[MS1] Co4 Ge1 Pt1 Ru2 Si4 [No. 107]: net magnetic moment = 0.3 μB/atom
[LDA] 1T-VSe2 [P-3m1], at 0.5 GPa: net magnetic moment = 0.1 μB/atom
[mBEEF] USAs [P4/nmm]: net magnetic moment = 0.9 μB/atom; vs observed: saturation moment per atom = 0.39 μB (4.2 K, spontaneous moment from easy-axis magnetisation)
[PBEsol+SOC] Al1 Co1 Cu1 Ru1 [No. 99], +1.5% [001]/[110] shear strain: net magnetic moment = 0.4 μB/atom
[LDA] MnTe2 [P63mc], on the lattice of TiTe2: net magnetic moment = 1.0 μB/atom
[r2SCAN] beta-NiMn, -2% strain applied along the [001] axis: net magnetic moment = 2.4 μB/atom
[LDA] Fe3 Ge2 Tl1 [No. 191] (remark: not the ground state): net magnetic moment = 0.7 μB/atom
[MGGAC] Br1 I5 Tl2 V1 [No. 107]: net magnetic moment = 0.1 μB/atom
[optPBE-vdW] Pt4Ni3Sn [I4/mmm], spins alternating (100) planes: net magnetic moment = 0.0 μB/atom
[LDA] Co2 Fe9 Ni1 [No. 123]: net magnetic moment = 2.1 μB/atom
[r2SCAN] Co2 Ir3 [No. 139] (remark: doubtful: two programs disagree under PBEsol): net magnetic moment = 0.9 μB/atom
[HISS] Mn4 P3 [No. 12], in the unit cell of Mn4As3: net magnetic moment = 2.1 μB/atom
[HSE06] Cr3 N6 Nb1 Zr2 [No. 156]: net magnetic moment = 0.6 μB/atom
[r²SCAN+rVV10] S3 Se1 V1 Zr1 [No. 6]: net magnetic moment = 0.2 μB/atom
[PBEsol] Ge2 Lu1 Mn1 Ru1 [No. 119]: net magnetic moment = 0.5 μB/atom
[PBE+U] Co1 Nb1 O7 Sr3 [No. 41]: net magnetic moment = 0.0 μB/atom
[BEEF-vdW] Au3 Cu1 Eu2 Ge4 [No. 21]: net magnetic moment = 1.4 μB/atom
[HSE06] Ga4 Mn3 Pd1 Y2 [No. 115]: net magnetic moment = 1.2 μB/atom
[PBEsol] Fe5Al3 [Cmmm], -0.75% uniaxial strain along [001]: net magnetic moment = 0.4 μB/atom
[rMS-RPBEl] UPtP2 [P4/nmm]: net magnetic moment = 0.2 μB/atom
[r2SCAN] Mn3 Pd1 Ti4 [No. 123], -1.6% strain applied along the [110] axis (remark: doubtful): net magnetic moment = 0.2 μB/atom
[PBEsol] Cr1 Mo1 Ti2 [No. 123]: net magnetic moment = 0.5 μB/atom
[LDA] Al4 Co5 [No. 139], -4.5% (001) biaxial strain, out-of-plane dimension fixed: net magnetic moment = 0.1 μB/atom
[PBEsol] C5 Cu1 Fe1 N6 O1 [No. 107], biaxially strained by +0.8% in the (110) plane: net magnetic moment = 0.1 μB/atom